First-principles data

1. WAsSe [No. 12]: DFT-r2SCAN volumetric mass density 9.39 g cm⁻³, E$_{coh}$ per atom 4.61 eV atom⁻¹, DOS at the Fermi level 0.105 per eV per atom
2. NaBBr₄ [I4̄2m, No. 121]: r2SCAN+rVV10 net spin moment 0.00 μB per atom
3. CaZnBr$_{4}$ [No. 88]: DFT-HSE06 calculated bandgap energy 4.61 eV
4. La4Ac [R-3m]: linear response in PBEsol electron-phonon interaction constant λ 1.29
5. BaCdTe$_{2}$ [No. 62]: DFT-HSE06 calculated bandgap energy 1.96 eV
6. NiBeAs [No. 216]: DFT-r2SCAN volumetric mass density 6.28 g cm⁻³, E$_{coh}$ per atom 4.04 eV atom⁻¹, DOS at the Fermi level 0.352 per eV per atom
7. AgAuCd$_{2}$ [No. 225]: DFT-r2SCAN average volume per atom 18.7 Å³ per atom; vs experiment: volume 18.35 Å³/atom (diffraction)
8. LaBi$_{3}$S$_{6}$ [No. 14]: DFT-r2SCAN optical dielectric constant 10.61
9. NaPdH [No. 123]: DFT-PBEsol electrical resistivity at 300 K 6.4 μΩ-cm
10. Li$_{4}$ZnAl [No. 156]: DFT-PBEsol line resistivity at 8 nm linewidth and 300 K (square cross-section) 24.1 μΩ-cm, electron–phonon resistivity ρ$_{e}$-ph at 300 K times mass density 29.4 μΩ cm g/cm³
11. RhPdCuGa [F-43m]: DFT-PBEsol phonon-limited resistivity along the most conductive direction at 300 K 3.53 μΩ-cm, ratio of the largest to the smallest principal resistivity 1.00, phonon contribution to the electrical resistivity at 77 K (Ziman formula) 0.56 μΩ-cm, phonon-limited TCR at 300 K 0.36 % per K, electron momentum relaxation time at 300 K (Drude model) 51.8 fs, unscreened plasma energy ħω_p calculated with the PBEsol functional 5.17 eV
12. Na$_{3}$LuTiO$_{5}$ [No. 5]: DD-r2SCANH with spin-orbit coupling calculated bandgap energy 6.23 eV
13. ErCuSb$_{2}$ [No. 129]: r2SCAN, harmonic r2SCAN ratio of the top to the bottom of the first phonon gap (1 if gapless) 1, ω$_{max}$ (r2SCAN) 176 cm-1, softest optical mode frequency at the Γ point (r2SCAN, negative for an unstable mode) 27 cm-1, Sb phonon band center from r2SCAN 119 cm-1, 1D u$_{rms}$(Sb) at 298 K (r2SCAN) 0.096 Å, 1D u$_{rms}$(Sb) at 0 K (r2SCAN) 0.038 Å
14. GaB2P3O12 [I-4], temperature: 300: DFT-r2SCAN max. principal κ$_{L}$ (300 K, BTE, r2SCAN) 9.51 W m⁻¹ K⁻¹, isotopically pure average lattice thermal conductivity at 300 K (r2SCAN, BTE) 7.82 W m⁻¹ K⁻¹, 4-phonon to total scattering rate ratio for heat-carrying modes (phonon BTE, r2SCAN, 300 K) 33 %, phonon MFP at 50% of cumulative κ$_{L}$ at 300 K from the Boltzmann transport equation with r2SCAN 14.4 nm
15. Na$_{2}$Bi$_{5}$ [No. 127]: r2SCAN+rVV10 average volume per atom 29.6 Å³ per atom
16. LuBi$_{2}$AuO$_{4}$ [No. 123]: DFT-r2SCAN net spin moment 0.00 μB per atom
17. Pb$_{2}$CdO$_{2}$Cl$_{2}$ [No. 12]: rev-vdW-DF2 volumetric mass density 6.83 g cm⁻³
18. Li$_{3}$BeAsS [No. 129]: DFT-HSE06 calculated bandgap energy 1.88 eV
19. CaB$_{6}$ [No. 221]: DFT-HSE06 net spin moment 0.00 μB per atom
20. YBiTe$_{6}$ [No. 38]: r2SCAN+rVV10 ΔH$_{f}$ -0.57 eV atom⁻¹
21. Lu$_{2}$Al [No. 62]: r2SCAN+rVV10 average volume per atom 23.8 Å³ per atom
22. ZrBe$_{13}$ [No. 226]: r2SCAN, for the best-conducting or the mean polarisation (remark: above a zero of ε1 at 1.37 eV that is too damped to count) lowest plasmon energy for the most conductive or the average polarisation 18.61 eV
23. PoS$_{2}$ [No. 164]: r2SCAN+D4, averaged at 300 K average effective mass of holes 0.66 mₑ
24. CsCu$_{3}$O$_{2}$ [No. 164]: r2SCAN, of the electrons alone, at long wavelengths refractive index (RI) 2.120, Δn 0.557
25. NaBF$_{4}$ [No. 31]: DFT-r2SCAN volumetric mass density 2.57 g cm⁻³, E$_{compound}$ − E$_{competing}$ phases 8 meV per atom, E$_{coh}$ per atom 4.97 eV atom⁻¹; vs experiment: NaBF4 (orthorhombic, Cmcm): density 2.47 g/cm³ (293 K)
26. Ta2NiH [I4/mcm], element: H: PBEsol, harmonic DFT-PBEsol per-axis ⟨u²⟩^(1/2) of H at T = 298 K 0.126 Å
27. half-Heusler HfIrSb [F-43m]: r2SCAN+rVV10 ΔH$_{f}$ -1.03 eV atom⁻¹
28. KTaF$_{6}$ [No. 132]: r2SCAN, of the electrons alone, at long wavelengths refractive index (RI) 1.414, Δn 0.006
29. BaMg2(AsO4)2 [R-3]: DFT-r2SCAN ΔH$_{f}$ -2.35 eV atom⁻¹
30. Rh$_{2}$CoIn [No. 225]: DFT-r2SCAN net spin moment 0.72 μB per atom
31. NaCl-type ScO: DFT-r2SCAN volumetric mass density 4.61 g cm⁻³, E$_{compound}$ − E$_{competing}$ phases 98 meV per atom, E$_{coh}$ per atom 6.55 eV atom⁻¹, DOS at the Fermi level 0.45 per eV per atom
32. NbI$_{2}$Cl$_{3}$ [No. 20]: r2SCAN+rVV10 net spin moment 0.00 μB per atom